luzonite-type In0.25Ga0.75As / LDA / theoretical energy gap between occupied and unoccupied states: 0.102 eV
ordered In0.5Ga0.5Se (R3m) / PET-OMat-S+D3(BJ) (machine-learned potential) / lowest optical phonon frequency at Γ (imaginary shown as negative): 41.57 1/cm
Mn3As2 (C2/m) / PBEsol / theoretical E_gap: 0.00 eV
In2GaSb3 (11-20) (P3m1), 6.8 Å film / AM05 / IP: 4.45 eV
ordered KTa0.75Nb0.25S3 (R3m) / PET-MAD-S 1.6 (machine-learned potential) / highest Γ-point phonon frequency of the simulation cell: 484.6 1/cm
δ-Pd2Al3, platinum-for-palladium substitution, 1 in 12 / PBE / ΔE_sub: -0.58 eV
WSiC2 (11-20) (P3m1), 4.6 Å film / PET-OMat-S (machine-learned potential) / surface energy γ: 1.86 J m⁻²
1T-tin(IV) selenide (P-3m1), bromine-for-selenium substitution, 1 in 18 / LDA (remark: doubtful: it includes the strain energy of another functional's geometry) / ΔE_sub: -0.98 eV
aluminium oxide (11-20) (R3m), 4.5 Å film / r2SCAN / theoretical smallest valence-to-conduction band gap at the same k-point: 3.819 eV; vs observed: bulk Al2O3 (α, R-3c): band gap 8.8 eV (direct)
Ta5NbN6 (Pmm2), neutral Nb-on-Ta antisite (site 1 of 3), 24-atom cell / r2SCAN / density of states N(E) averaged over approximately EF ± 0.4 eV: 0.057 states/eV per atom
ordered Zr0.5Ti0.5N (R-3m), hafnium-for-zirconium substitution, 1 in 7 / LDA / density of states N(E) averaged over approximately EF ± 0.4 eV: 0.382 states/eV per atom
ordered ZnS0.5Te0.5 (11-20) (R3m), 4.0 Å film / PBE / IP: 5.75 eV
cesium monoxide, film, in (11-20) orientation,, about 8 Å thick, with Rb for the outermost Cs / r2SCAN / EA: 1.10 eV
1T-hafnium disulphide (P-3m1), nitrogen-for-sulfur substitution, 1 in 18 / PET-OMat-S+D3(BJ) (machine-learned potential) / ΔE_sub: 1.31 eV
TiSnSe4 (110) (Imma), 7.8 Å film / PBEsol / avg. NN distance rNN: 2.513 Å / vertical distance between the film's topmost and bottommost nuclei: 6.012 Å / min. internuclear distance: 2.415 Å
L10 NiFe / PBE / magnetic moment: 1.58 μ_B/atom; vs observed: Fe0.5Ni0.5 (alloy, Fm-3m): saturation moment per atom 1.65 μB (magnetisation)